DFT results

When tetragonal NpSbSe [P4/nmm] is calculated with MVS, the density of states within about 0.2 eV of the Fermi energy is 1.470 states/eV per atom, the spin polarization near the Fermi level is 63.23 % and the largest local spin magnetic moment μ_spin is 1.929 μ_B.
We ran PBEsol+SOC on NbMo2CrN2 [P4mm] and found that its density of states within about 0.2 eV of the Fermi energy is 0.415 states/eV per atom, its largest local spin magnetic moment μ_spin is 1.983 μ_B and its maximum on-site orbital magnetic moment (absolute value) is 0.042 μ_B.
When hexagonal copper(II) cyanamide [P6₃/mmc] is calculated with LDA, the density of states within about 0.2 eV of the Fermi energy is 0.717 states/eV per atom.
When L10 TiRh (+1.5% [100]/[001] shear strain) is calculated with HSE, the density of states within about 0.2 eV of the Fermi energy is 0.747 states/eV per atom.
We ran vdW-DF-cx on hexagonal Sr-Cu compound SrCu [P6₃/mmc] and found that its density of states within about 0.2 eV of the Fermi energy is 0.513 states/eV per atom, its isotropic shear modulus μ (Hill approximation) is 11.68 GPa, its E_Hill is 31.28 GPa, its elastic constant C11 is 66.82 GPa, its elastic constant C12 is 31.43 GPa and its elastic constant C13 is 14.25 GPa.
When orthorhombic Hf₃NbCN₂ [Imm2] (+1% [001] uniaxial strain) is calculated with SOGGA11, the density of states within about 0.2 eV of the Fermi energy is 0.413 states/eV per atom, the elastic strain energy is 1.351 meV/atom and the axial stress under uniaxial loading (tensile positive) is 3.615 GPa.
When tetragonal BaMnNiP₂ (barium manganese nickel phosphide) [I4̄m2] is calculated with LAK, the density of states within about 0.2 eV of the Fermi energy is 0.372 states/eV per atom.
We ran LAK on tetragonal Mo₂VSi₂ (molybdenum vanadium silicide) [P4/mbm] and found that its density of states within about 0.2 eV of the Fermi energy is 0.651 states/eV per atom.
When trigonal Au-Ag-Pd-In compound AuAgPd₂In₂ [P3m1] (+3% equibiaxial strain in (0001)) is calculated with HSE, the density of states within about 0.2 eV of the Fermi energy is 0.293 states/eV per atom.
We ran optB88-vdW on tetragonal Nb-W-Cr compound Nb₅W₄Cr [P4/mmm] and found that its density of states within about 0.2 eV of the Fermi energy is 0.714 states/eV per atom.
We ran GGA-PBEsol on tetragonal Ta-Ag-In compound Ta₅AgIn₄ [P4/mmm] (external pressure of 16 GPa) and found that its density of states within about 0.2 eV of the Fermi energy is 0.522 states/eV per atom.
We ran r²SCAN on tetragonal V-Pt-Ni compound V₂PtNi₃ [P4/mmm] and found that its density of states within about 0.2 eV of the Fermi energy is 1.114 states/eV per atom, its isotropic shear modulus μ (Hill approximation) is 81.54 GPa, its E_Hill is 219.1 GPa, its elastic constant C11 is 401.2 GPa, its elastic constant C12 is 129.1 GPa and its elastic constant C13 is 180.8 GPa.
When tetragonal Mo-Zr compound Mo₄Zr [I4/m] is calculated with SG4, the density of states within about 0.2 eV of the Fermi energy is 0.547 states/eV per atom.
We ran HSE12s on tetragonal dicobalt boride [I4/mcm] (external pressure of 7.5 GPa) (remark: doubtful: it relaxed to a cell whose proportions differ from the given one's by over 8%) and found that its density of states within about 0.2 eV of the Fermi energy is 0.221 states/eV per atom, its spin polarization near the Fermi level is -23.53 % and its largest local spin magnetic moment μ_spin is 1.998 μ_B. In the lab, Co2B (tetragonal I4/mcm) at ambient pressure shows an ordered moment of 0.76 μB (for Co, magnetization).
When V4C2InSn [P-6m2] (on the lattice of V4C2SnGe) is calculated with GGA-PBEsol, the density of states within about 0.2 eV of the Fermi energy is 0.647 states/eV per atom, the isotropic shear modulus μ (Hill approximation) is 103.6 GPa, the E_Hill is 265.8 GPa, the elastic constant C11 is 297.1 GPa, the elastic constant C12 is 89.55 GPa and the elastic constant C13 is 199.4 GPa.
We ran HSE on Na2NiCuAs2 [P-6m2] and found that its density of states within about 0.2 eV of the Fermi energy is 0.479 states/eV per atom.
We ran r²SCAN+rVV10 on trigonal TiZr₂Se₃Te₃ [P3m1] (lattice fixed to that of HfZr₂Se₃Te₃) and found that its density of states within about 0.2 eV of the Fermi energy is 0.321 states/eV per atom.
We ran revTPSS on orthorhombic zirconium triselenide [Cmcm] (external pressure of 4.5 GPa) and found that its density of states within about 0.2 eV of the Fermi energy is 0.110 states/eV per atom.
We ran AM05 on cubic Ru-Rh compound Ru₅Rh₃ [Im3̄m] and found that its density of states within about 0.2 eV of the Fermi energy is 1.983 states/eV per atom, its spin polarization near the Fermi level is -3.63 % and its largest local spin magnetic moment μ_spin is 0.251 μ_B.
When hexagonal Hf₃Zr₃PtSb₂ (hafnium zirconium platinum antimonide) [P6̄2m] (+1% equibiaxial strain in (0001)) is calculated with HSE, the density of states within about 0.2 eV of the Fermi energy is 0.407 states/eV per atom, the elastic strain energy is 3.408 meV/atom and the mean in-plane stress (negative in compression) is 2.438 GPa.
We ran optB88-vdW on Sb2O2Se [Immm] (at 1 GPa) and found that its density of states within about 0.2 eV of the Fermi energy is 0.067 states/eV per atom.
When rhombohedral HfVCSi [R3m] is calculated with GGA-PBEsol, the density of states within about 0.2 eV of the Fermi energy is 0.702 states/eV per atom, the avg. Fermi velocity v_F is 2.830 10⁵ m/s, the spin polarization near the Fermi level is -0.45 % and the largest local spin magnetic moment μ_spin is 0.327 μ_B.
When monoclinic Sc-Ga compound Sc₅Ga₄ [C2/m] is calculated with r²SCAN, the density of states within about 0.2 eV of the Fermi energy is 0.640 states/eV per atom, the isotropic shear modulus μ (Hill approximation) is 22.22 GPa, the E_Hill is 58.87 GPa, the ν_H is 0.325, the longitudinal wave velocity of the polycrystalline aggregate is 4.250 km s⁻¹ and the transverse sound velocity v_t of the polycrystalline aggregate is 2.166 km s⁻¹.
When LiY2Cu2 [P4/mbm] is calculated with r²SCAN (remark: doubtful), the density of states within about 0.2 eV of the Fermi energy is 0.817 states/eV per atom.